| crystal | space group | case | experiment | functional | remark | result |
|---|---|---|---|---|---|---|
| Mg3Pd4Ga2 | P-3m1 | -2.4% biaxial strain in the (0001) plane | - | HSE12 | - | volume per atom 15.1 Å³/atom |
| CH3F | P21/c, No. 14 | - | - | HSE06+BSE | - | electron–hole binding energy of the lowest direct excitonic state 3.570 eV; lowest dipole-allowed exciton energy 7.477 eV; index of refraction n at a wavelength of 589 nm accounting for electron-hole attraction 1.475 |
| ScAl3N4 | Amm2, No. 38 | C2-type ordering | - | PET-MAD-S 1.6 (machine-learned potential) | - | relative energy vs. Amm2 ordering 0.188 meV atom⁻¹ |
| WMoO6 | - | sheet, +0.8% biaxial strain in its plane | - | DFT (PBEsol) | doubtful | VBM depth below vacuum 8.24 eV |
| C2F6Br5SeTa | Cmc21, No. 36 | - | - | r²SCAN+D3(BJ) | - | volume per atom 23.6 Å³/atom |
| Al3In3P2Bi3Sb | Pmm2, No. 25 | - | - | HSEsol | - | calculated band gap 0.00 eV |
| YCu2As2 | P-3m1, No. 164 | - | - | HSE06 hybrid DFT | doubtful: it includes the strain energy of another functional's geometry | formation energy from the elements -0.72 eV per atom |
| Ti2W2AgCu5 | P4mm, No. 99 | - | - | WC | - | electronic DOS in a window of about ±0.2 eV centered on the Fermi energy 0.548 states/eV per atom; spin polarisation in the vicinity of the Fermi level -1.69 %; largest atomic spin magnetic moment 0.217 Bohr magnetons |
| La2Co2Ga | R-3m, No. 166 | - | - | r2SCAN meta-GGA | - | mass density 6.043 g/cc; mean nearest-neighbor separation 2.550 Å; lattice parameter a 4.120 Å; unit-cell parameter c 26.10 Å; mean Ga-site bond distance (CN = 6) 2.436 Å |
| La2Au2CuPt3 | Cm, No. 8 | (001) in-plane biaxial strain of +1.2% | - | r2SCAN meta-GGA | - | d_max from Pt to its first coordination shell 3.215 Å; lattice strain Δd/d0 of the (001) planes -1.412 % |
| YNiCu | Pmma, No. 51 | (100) in-plane biaxial strain of +1% | - | HSE06 hybrid DFT | - | electronic DOS in a window of about ±0.2 eV centered on the Fermi energy 0.451 states/eV per atom; strain-induced change in total energy 1.096 meV atom⁻¹; average of the two in-plane principal stresses (tension taken as positive) 1.012 GPa |
| UB12 | Fm-3m, No. 225 | - | volume 8.01 Å³/atom (diffraction) | PBEsol+SOC | - | volume per atom 7.8 Å³/atom |
| Pb3MnBi2O9 | P-3m1 | - | - | HSE06 hybrid DFT | - | electronic DOS in a window of about ±0.4 eV centered on the Fermi energy 0.071 states/eV per atom; spin polarisation in the vicinity of the Fermi level 10.10 %; largest atomic spin magnetic moment 3.089 Bohr magnetons |
| C11H20N2O3 | P1, No. 1 | at a pressure of 2 GPa | - | DFT-LDA | - | calculated band gap 4.68 eV |
| alpha-CsPbI3 | Pm-3m | - | CsPbI3 (Pnma): volume 47.46 Å³/atom (295 K, diffraction) | DFT-LDA | - | volume per atom 46.6 Å³/atom |
| Ru6Al5Pb | Cmmm, No. 65 | - | - | PET-MAD-S 1.6 (machine-learned potential) | - | volume per atom 14.1 Å³/atom |
| Cr3B2 | P4/mbm, No. 127 | - | - | RPA@r²SCAN | doubtful: it includes the strain energy of another functional's geometry | formation energy from the elements -0.42 eV per atom |
| Mg4La4Zn3CdIn4 | P-43m, No. 215 | - | - | r2SCAN meta-GGA | - | volume per atom 25.0 Å³/atom |
| BaMoSe3 | Pm-3m, No. 221 | - | - | DFT (PBEsol) | doubtful | shear sound speed (polycrystalline) 2.095 km/s; Debye temperature (elastic) 239.9 K |
| EuFCl | P4/nmm, No. 129 | -1% axial strain in the [001] direction | - | DFT (PBEsol) | - | magnetic moment 2.33 Bohr magnetons per atom |
| Hg2BeSeTe2 | P3m1, No. 156 | - | - | r2SCAN meta-GGA | - | formation energy from the elements -0.19 eV per atom |
| In3Al4P4As3 | R3m, No. 160 | - | - | r2SCAN meta-GGA | - | orientationally averaged effective hole mass (harmonic average) 0.265 m₀ |
| MoSi2-type Ti2Pd | - | +1.5% [001] uniaxial strain, lateral dimensions fixed | - | v2-sregTM | - | electronic DOS in a window of about ±0.2 eV centered on the Fermi energy 0.664 states/eV per atom; mean magnitude of the group velocity on the Fermi surface 4.031 10⁵ m/s |
| In5GaAs4Sb2 | Pmm2, No. 25 | - | - | DFT-LDA | - | volume per atom 28.9 Å³/atom |
| Ag2MoTe4 | I-42m, No. 121 | - | - | HSE06 hybrid DFT | - | calculated band gap 0.66 eV |
| beta-Bi2O3 | - | under biaxial strain of +1% in the (001) plane, other dimensions fixed | - | PET-OMAD-S (machine-learned potential) | - | strain-induced change in total energy 0.621 meV atom⁻¹; average of the two in-plane principal stresses (tension taken as positive) 0.588 GPa |
| PtNiAg2Al6 | Amm2, No. 38 | - | - | HSE06 hybrid DFT | - | calculated band gap 0.00 eV |
| MoSnPt3Se10 | P3m1, No. 156 | - | - | PBEsol+DMFT | - | largest long-lived d-shell local moment in the paramagnetic state 0.772 Bohr magnetons; maximum instantaneous local moment of a d shell 2.043 Bohr magnetons; effective mass enhancement 1.253 |
| LaPdPtGe2 | I-4m2, No. 119 | fixed CaPdPtGe2 cell | - | r²SCAN+SOC | - | electronic DOS in a window of about ±0.2 eV centered on the Fermi energy 0.579 states/eV per atom |
| Ga2AsSb | Fdd2, No. 43 | I-4-type ordering | GaAs0.5Sb0.5 (alloy, F-43m): band gap 0.81 eV | HSE06 hybrid DFT | - | calculated band gap 1.00 eV |
| Zr4Mo2C3 | P3m1, No. 156 | fixed Ta4Mo2C3 cell | - | r2SCAN meta-GGA | - | mean nearest-neighbor separation 2.158 Å; mean Zr-site bond distance (CN = 3) 2.215 Å |
| Ba2SrCl6 | P-62m | - | - | r²SCAN+D3(BJ) | - | volume per atom 27.4 Å³/atom |